First-principles data

## Ga7Te10 (R32)
r²SCAN0 results
calculated largest spacing between adjacent energy levels near the Fermi level: 2.461 eV
calculated HOMO-LUMO gap: 2.461 eV

## Zn7S5SeTe (R3m), neutral S interstitial, 42-atom cell
WC results
calculated largest spacing between adjacent energy levels near the Fermi level: 0.879 eV
calculated HOMO-LUMO gap: 0.879 eV

## half-Heusler TiIrAs (No. 216), P replacing As, 1 out of 16
HSE06 results
calculated largest spacing between adjacent energy levels near the Fermi level: 1.584 eV
calculated HOMO-LUMO gap: 1.584 eV

## hexagonal gallium(III) sulfide, C replacing S (site 3 of 3), 1 out of 18
DD-r²SCANH results
calculated largest spacing between adjacent energy levels near the Fermi level: 3.266 eV
calculated HOMO-LUMO gap: 3.266 eV
net spin magnetic moment per cell: 2 Bohr magnetons
maximum site-projected spin moment: 1.139 Bohr magnetons
expt.: undoped Ga2S3 (monoclinic, Cc): band gap = 3.05 eV (single crystal, 300 K, thermoreflectance)

## HgZn₃Te₄ (No. 31)
evGW@r²SCAN results
calculated largest spacing between adjacent energy levels near the Fermi level: 1.744 eV
calculated HOMO-LUMO gap: 1.744 eV

## TlMnAsI₆ (No. 149), neutral native As interstitial, 27-atom supercell
PBEsol results
remark: doubtful
calculated largest spacing between adjacent energy levels near the Fermi level: 0.404 eV

## MgZn₂SSe₂ (No. 119), P replacing Se, 1 out of 10
PBE0 results
remark: doubtful
calculated largest spacing between adjacent energy levels near the Fermi level: 1.975 eV

## WMo₂S₅Te, neutral vacant S site (site 2 of 5) in a sheet, 27-atom supercell
HSE06 results
calculated largest spacing between adjacent energy levels near the Fermi level: 1.430 eV
calculated HOMO-LUMO gap: 1.430 eV

## tetragonal strontium molybdate, As replacing Mo, 1 out of 4
HSE06 results
calculated largest spacing between adjacent energy levels near the Fermi level: 4.254 eV
calculated HOMO-LUMO gap: 0.634 eV
net spin magnetic moment per cell: 1 Bohr magnetons
maximum site-projected spin moment: 0.214 Bohr magnetons

## Sc₄In₃N₇ (No. 44), neutral In antisite on the Sc site (site 2 of 4), 28-atom supercell
r²SCAN0 results
calculated largest spacing between adjacent energy levels near the Fermi level: 3.353 eV
calculated HOMO-LUMO gap: 3.353 eV

## YGe₂NbO₈ (No. 119), Sb replacing Ge (site 1 of 2), 1 out of 6
SOGGA results
remark: doubtful
calculated largest spacing between adjacent energy levels near the Fermi level: 1.485 eV

## Mg₃HgS₄ (No. 215), Bi replacing Mg, 1 out of 12
SCAN+rVV10 results
calculated largest spacing between adjacent energy levels near the Fermi level: 1.744 eV
calculated HOMO-LUMO gap: 0.000 eV

## tetradymite-type Bi₂Te₂Se (No. 166), Mg replacing Bi, 1 out of 14
rVV10 results
calculated largest spacing between adjacent energy levels near the Fermi level: 0.338 eV
calculated HOMO-LUMO gap: 0.000 eV
expt.: undoped Bi2Te2Se (kawazulite, rhombohedral tetradymite-type, R-3m): band gap = 0.28 eV (295 K, infrared transmission)

## In2AlN3 (P3m1)
HSE06 results
calculated largest spacing between adjacent energy levels near the Fermi level: 1.394 eV
calculated HOMO-LUMO gap: 1.394 eV

## LuScS2Br2, neutral Lu vacancy in a sheet, 36-atom cell
HISS results
calculated largest spacing between adjacent energy levels near the Fermi level: 1.939 eV
maximum site-projected spin moment: 0.722 Bohr magnetons

## MgZn₃O₄ (No. 11), neutral vacant O site (next to 6 Zn), 32-atom supercell
M06-SX results
calculated largest spacing between adjacent energy levels near the Fermi level: 2.388 eV
calculated HOMO-LUMO gap: 2.388 eV
expt.: Mg0.25Zn0.75O (alloy, wurtzite, P63mc): band gap = 3.8 eV (film, 300 K, optical absorption)

## NaCaLuH6 (P-6), neutral O interstitial, 54-atom cell
r2SCAN results
calculated largest spacing between adjacent energy levels near the Fermi level: 3.619 eV
calculated HOMO-LUMO gap: 3.619 eV

## Ga₂Al₃P₃Sb₂ (No. 8)
PBEsol results
calculated largest spacing between adjacent energy levels near the Fermi level: 0.619 eV
calculated HOMO-LUMO gap: 0.619 eV

## indium vanadate (No. 30), neutral In antisite on the vanadium site, 24-atom supercell
HSE06 results
calculated largest spacing between adjacent energy levels near the Fermi level: 2.456 eV
calculated HOMO-LUMO gap: 0.433 eV
net spin magnetic moment per cell: 2 Bohr magnetons
maximum site-projected spin moment: 0.503 Bohr magnetons

## Sc2GaAlN4 (Pm)
r2SCAN results
calculated largest spacing between adjacent energy levels near the Fermi level: 3.055 eV
calculated HOMO-LUMO gap: 3.055 eV

## Y2ZnGeN4 (Pm), C substituting for N (next to 2 Ge), 1 in 16
LDA results
calculated largest spacing between adjacent energy levels near the Fermi level: 0.584 eV
calculated HOMO-LUMO gap: 0.584 eV

## In3GaAl3As7 (Imm2), neutral As vacancy (site 2 of 7), 28-atom cell
HSE06 results
calculated largest spacing between adjacent energy levels near the Fermi level: 0.535 eV
calculated HOMO-LUMO gap: 0.000 eV

## Mg₃HgZn₂Te₆ (No. 156), Ag replacing Hg, 1 out of 4
r2SCAN results
remark: doubtful: the moment doesn't fit the electron count, so bands are partly filled on this k-mesh
calculated largest spacing between adjacent energy levels near the Fermi level: 1.094 eV
calculated HOMO-LUMO gap: 0.000 eV

## Ga₃PSb₂ (No. 146), In replacing Ga (site 3 of 4), 1 out of 24
PBEsol0+SOC results
calculated largest spacing between adjacent energy levels near the Fermi level: 0.657 eV
calculated HOMO-LUMO gap: 0.657 eV